formula	space group	functional	remark	result	expt.
CdMn5Al4As4Se6	R3m, rhombohedral	HSE06	-	calculated minimum direct band gap 0.86 eV	-
Cu2MgSiSeS3	Cm, monoclinic	HSE06	-	calculated minimum direct band gap 2.68 eV; calculated electronic band gap E_g with SOC included 2.67 eV; D_calc 3.74 g/cc; formation energy ΔE_cp relative to the most competing phases 7 meV atom⁻¹	-
YTiO3	P-1, triclinic	r²SCAN+U	-	calculated minimum direct band gap 1.25 eV	YTiO3 (Pnma): band gap = 1.0 eV (Mott gap, approximate)
ZnAlON	Pmc21, orthorhombic	r²SCANh	-	calculated minimum direct band gap 3.73 eV; D_calc 4.64 g/cc; formation energy ΔE_cp relative to the most competing phases -10 meV atom⁻¹	-
La2HgThO6	R-3m	HSE06	-	calculated minimum direct band gap 3.74 eV	-
Ag2GeCl6	P-31m	HSE06	-	calculated minimum direct band gap 1.82 eV; calculated electronic band gap E_g with SOC included 1.18 eV	-
orthorhombic perovskite lead zirconate	Pbam, orthorhombic	PBE0	-	calculated minimum direct band gap 4.59 eV; D_calc 8.03 g/cc; formation energy ΔE_cp relative to the most competing phases 43 meV atom⁻¹	density = 8.3 g/cm³
Cu2BeSiSe4	I-4, tetragonal	PBEsol	-	calculated minimum direct band gap 1.11 eV	-
ordered Ga0.25Al0.75As	P-43m, cubic	HSE06	-	calculated minimum direct band gap 2.09 eV; calculated electronic band gap E_g with SOC included 1.82 eV	Ga0.25Al0.75As (alloy, F-43m): smallest direct gap = 2.42 eV (300 K, Schottky barrier photoresponse), band gap = 2.0 eV (300 K, indirect, Schottky barrier photoresponse)
Cs3NiO3	P21/c, monoclinic	r²SCAN+U	-	calculated minimum direct band gap 1.46 eV; calculated electronic band gap E_g with SOC included 1.44 eV	-
zinc titanium nitride (ZnTiN2)	P3m1, trigonal	r2SCAN	-	calculated minimum direct band gap 1.62 eV	-
Ga2GeO5	P-1	HSE06	-	calculated minimum direct band gap 4.70 eV; calculated electronic band gap E_g with SOC included 4.62 eV; D_calc 5.72 g/cc; formation energy ΔE_cp relative to the most competing phases 13 meV atom⁻¹	Ga2GeO5 (Pnnm): density = 4.98 g/cm³
Ba3SnO	P63/mmc	HSEsol	-	calculated minimum direct band gap 0.47 eV; calculated electronic band gap E_g with SOC included 0.29 eV; D_calc 5.72 g/cc; formation energy ΔE_cp relative to the most competing phases 29 meV atom⁻¹	-
germanium monosulfide (GeS)	R-3m, rhombohedral	HSE06	-	calculated minimum direct band gap 0.82 eV	GeS (Pnma): smallest direct gap = 1.6 eV (single crystal, room-temperature absorption)
Cd4N2Se	I-4, tetragonal	HSE06	-	calculated minimum direct band gap 0.87 eV; D_calc 5.17 g/cc; formation energy ΔE_cp relative to the most competing phases 499 meV atom⁻¹	-
LiGa6Si	Imm2, orthorhombic	HSE06	-	calculated minimum direct band gap 1.26 eV	-
lithium peroxide (Li2O2)	Pbca, orthorhombic	r2SCAN	-	calculated minimum direct band gap 4.05 eV	Li2O2 (P63/mmc): optical gap = 3.0 eV (powder, 295 K, UV/Vis diffuse reflectance)
Pb2Al2O5	Pbcn, orthorhombic	HSE06	-	calculated minimum direct band gap 4.30 eV; D_calc 6.37 g/cc; formation energy ΔE_cp relative to the most competing phases 39 meV atom⁻¹	Pb2Al2O5 (cubic): density = 6650 kg/m³, or 6.65 g/cm³
PbTiMoO6	P3, trigonal	r²SCANh	-	calculated minimum direct band gap 3.44 eV; D_calc 5.96 g/cc	-
RhAsSe	Pca21, orthorhombic	HSE06	-	calculated minimum direct band gap 2.02 eV	-
Zn2(BF4)As	C2, monoclinic	HSE06	-	calculated minimum direct band gap 3.82 eV; calculated electronic band gap E_g with SOC included 3.63 eV	-
gallium vanadate (GaVO4)	Cmcm, orthorhombic	HSE06	-	calculated minimum direct band gap 4.84 eV; calculated electronic band gap E_g with SOC included 4.75 eV	-
Ge2As2Te5	P3m1, trigonal	HSE06	-	calculated minimum direct band gap 0.12 eV	-
Lu4C3	I-43d, cubic	HSE06	-	calculated minimum direct band gap 1.21 eV	-
dysprosium(III) sulfide (Dy2S3)	R-3c, rhombohedral	HSE06	4f levels left out	calculated minimum direct band gap 3.67 eV; calculated electronic band gap E_g with SOC included 3.36 eV	Dy2S3 (Th3P4 type, I-43d): optical gap = 3.0 eV (approximate absorption edge, composition near Dy2S3); Dy2S3 (γ, Th3P4-defect structure, I-43d): optical gap = 3.0 eV (optical absorption edge)
TiWMoO8	P21, monoclinic	HSE06	-	calculated minimum direct band gap 3.19 eV	-
RbBaTiNbO6	Imm2	r2SCAN	-	calculated minimum direct band gap 2.11 eV	-
Cu2HfTe3	Cc, monoclinic	HSE06	-	calculated minimum direct band gap 1.55 eV; D_calc 6.53 g/cc; formation energy ΔE_cp relative to the most competing phases 210 meV atom⁻¹	-
Ga7GeAs3S4	R3m	HSE06	-	calculated minimum direct band gap 0.99 eV	-
zinc chloride (ZnCl2)	P-3m1, trigonal	HSE06+D3	-	calculated minimum direct band gap 5.99 eV; D_calc 3.64 g/cc; formation energy ΔE_cp relative to the most competing phases 27 meV atom⁻¹	ZnCl2 (phase not stated): density = 2.98 g/cm³
AgPa3N4S2	R3m, rhombohedral	HSE06	-	calculated minimum direct band gap 2.68 eV; calculated electronic band gap E_g with SOC included 2.36 eV; D_calc 9.01 g/cc; formation energy ΔE_cp relative to the most competing phases -8 meV atom⁻¹	-
K2TlBi	Fm-3m	HSE06	-	calculated minimum direct band gap 0.89 eV	-